DFT results

- ordered Sn0.25Si0.75Se2 [C2, monoclinic]: hybrid DFT (HSE06) lattice constant a 8.504 Å, unit-cell edge length b 9.376 Å, lattice parameter c 8.534 Å, ρ 4.074 g/cm³, average nearest-neighbour interatomic distance 2.301 Å, β angle of the conventional unit cell 90.09 deg
- SrCaTi2N4 [P4mm]: hybrid DFT (HSE06) lattice constant a 3.823 Å, lattice parameter c 7.600 Å, ρ 4.177 g/cm³, average nearest-neighbour interatomic distance 2.038 Å
- PoZr [P6_3/mmc, hexagonal], +1% uniaxial strain along [1-100]: DFT (r2SCAN) lattice constant a 3.860 Å, lattice parameter c 8.193 Å, ρ 9.496 g/cm³, average nearest-neighbour interatomic distance 3.020 Å, min. Zr–1NN distance 3.020 Å, first-shell Zr bond distance (max.) 3.024 Å [measured: unstrained PoZr (P63/mmc): a = 4.031, c = 6.907 Å]
- Mn2Ti7 [C2/m, monoclinic], +1.6% biaxial strain in the (001) plane: DFT (r2SCAN) lattice constant a 10.24 Å, unit-cell edge length b 3.089 Å, lattice parameter c 9.497 Å, ρ 5.211 g/cm³, average nearest-neighbour interatomic distance 2.547 Å, min. Ti–1NN distance 2.505 Å
- C34H26 [P-1]: rVV10 lattice constant a 6.311 Å, unit-cell edge length b 8.040 Å, lattice parameter c 11.41 Å, ρ 1.279 g/cm³, average nearest-neighbour interatomic distance 1.132 Å, min. H–1NN distance 1.089 Å
- Mg4LaAl3 [P4/mmm]: DFT (r2SCAN) lattice constant a 4.599 Å, lattice parameter c 9.122 Å, ρ 2.729 g/cm³, average nearest-neighbour interatomic distance 2.817 Å, min. Al–1NN distance 2.480 Å, first-shell Al bond distance (max.) 2.819 Å
- ordered ZnSe0.2Te0.8 [Cm, monoclinic], +2% uniaxial strain along [001]: DFT (r2SCAN) lattice constant a 14.14 Å, unit-cell edge length b 4.248 Å, lattice parameter c 10.64 Å, ρ 5.508 g/cm³, average nearest-neighbour interatomic distance 2.579 Å, min. Te–1NN distance 2.638 Å
- BaAl2Ga2O7 [P63/m], at 3 GPa: hybrid DFT (HSE06) lattice constant a 4.983 Å, lattice parameter c 13.37 Å, ρ 5.112 g/cm³, average nearest-neighbour interatomic distance 1.877 Å, min. Ba–1NN distance 2.760 Å, first-shell Ba bond distance (max.) 2.877 Å
- Al5Co2Ru3 [R-3m, rhombohedral], at 12 GPa: DFT (r2SCAN) lattice constant a 4.067 Å, lattice parameter c 24.94 Å, ρ 7.752 g/cm³, average nearest-neighbour interatomic distance 2.469 Å, min. Co–1NN distance 2.464 Å, first-shell Co bond distance (max.) 2.517 Å
- CGe2Sn3 [P-4m2, tetragonal], +0.75% uniaxial strain along [001]: DFT (r2SCAN) lattice constant a 4.059 Å, lattice parameter c 17.57 Å, ρ 5.887 g/cm³, average nearest-neighbour interatomic distance 2.463 Å, min. Sn–1NN distance 2.332 Å, first-shell Sn bond distance (max.) 2.603 Å
- In6N3PAs2 [P3m1], P3m1 order with 33% unlike pairs: DFT (r2SCAN) lattice constant a 3.872 Å, lattice parameter c 19.53 Å, ρ 5.969 g/cm³, average nearest-neighbour interatomic distance 2.291 Å
- Au3TaTe4 [P-42m, tetragonal], +2% biaxial strain in the (001) plane: DFT (r2SCAN) lattice constant a 6.289 Å, lattice parameter c 5.991 Å, ρ 8.985 g/cm³, average nearest-neighbour interatomic distance 2.723 Å, min. Ta–1NN distance 2.659 Å, first-shell Ta bond distance (max.) 2.996 Å
- Ta2Mo2CN3 [P3m1]: DFT (r2SCAN) lattice constant a 2.910 Å, lattice parameter c 11.53 Å, ρ 11.93 g/cm³, average nearest-neighbour interatomic distance 2.196 Å, min. C–1NN distance 2.175 Å, first-shell C bond distance (max.) 2.237 Å
- Mo7Ta [P4/mmm, tetragonal], -2.4% uniaxial strain along [110]: DFT (r2SCAN) lattice constant a 4.441 Å, lattice parameter c 6.392 Å, ρ 11.24 g/cm³, average nearest-neighbour interatomic distance 2.730 Å, min. Mo–1NN distance 2.724 Å, first-shell Mo bond distance (max.) 2.747 Å
- AsBiIn4PSb [Pm, monoclinic]: DFT (r2SCAN) lattice constant a 7.765 Å, unit-cell edge length b 4.467 Å, lattice parameter c 7.774 Å, ρ 5.861 g/cm³, average nearest-neighbour interatomic distance 2.685 Å, β angle of the conventional unit cell 109.7 deg
- Ag2O4SiZn [Pc, monoclinic], +1.6% biaxial strain in the (001) plane: DFT (r2SCAN) lattice constant a 5.563 Å, unit-cell edge length b 5.545 Å, lattice parameter c 8.721 Å, ρ 5.883 g/cm³, average nearest-neighbour interatomic distance 1.850 Å, min. Si–1NN distance 1.635 Å [measured: Ag2O4SiZn (Pc): a = 5.42 Å (powder X-ray diffraction, on the paper's own axes)]
- C9H5N [P-1, triclinic]: r2SCAN+D3(BJ) lattice constant a 3.761 Å, unit-cell edge length b 8.776 Å, lattice parameter c 10.17 Å, ρ 1.300 g/cm³, average nearest-neighbour interatomic distance 1.147 Å, min. H–1NN distance 1.081 Å
- Au2Ba3P4Zn2 [P-3m1, trigonal], at 8 GPa: DFT (r2SCAN) lattice constant a 4.190 Å, lattice parameter c 15.94 Å, ρ 7.267 g/cm³, average nearest-neighbour interatomic distance 2.624 Å, min. Ba–1NN distance 3.119 Å, first-shell Ba bond distance (max.) 3.542 Å
- B3NiW3 [Cmcm, orthorhombic]: DFT (PBE) lattice constant a 3.207 Å, unit-cell edge length b 8.451 Å, lattice parameter c 10.79 Å
- rhombohedral CuO2Sc: hybrid DFT (HSE06) lattice constant a 3.229 Å, lattice parameter c 17.11 Å, ρ 4.531 g/cm³, average nearest-neighbour interatomic distance 1.908 Å, min. Sc–1NN distance 2.122 Å, first-shell Sc bond distance (max.) 2.122 Å [measured: a = 3.22, c = 17.099 Å (delafossite)]
- O4UY [P4/mmm, tetragonal], +1.6% biaxial strain in the (001) plane: DFT (PBEsol) lattice constant a 3.795 Å, lattice parameter c 5.264 Å, ρ 8.565 g/cm³, average nearest-neighbour interatomic distance 2.287 Å, min. Y–1NN distance 2.343 Å, first-shell Y bond distance (max.) 2.343 Å
- Sn9Si2C [P3m1], -0.8% uniaxial strain along [1-100]: DFT (r2SCAN) lattice constant a 4.298 Å, lattice parameter c 21.70 Å, ρ 5.409 g/cm³, average nearest-neighbour interatomic distance 2.571 Å, min. C–1NN distance 2.204 Å, first-shell C bond distance (max.) 2.204 Å
- Co2Fe5Ni [Cmm2, orthorhombic], +2% uniaxial strain along [100]: DFT (PBEsol) lattice constant a 2.866 Å, unit-cell edge length b 3.892 Å, lattice parameter c 15.61 Å, ρ 8.693 g/cm³, average nearest-neighbour interatomic distance 2.410 Å, min. Fe–1NN distance 2.408 Å
- ZrTi2MoZn2 [Cmmm], +3% uniaxial strain along [001]: DFT (r2SCAN) lattice constant a 4.449 Å, unit-cell edge length b 13.21 Å, lattice parameter c 3.396 Å, ρ 6.882 g/cm³, average nearest-neighbour interatomic distance 2.749 Å, min. Zr–1NN distance 2.799 Å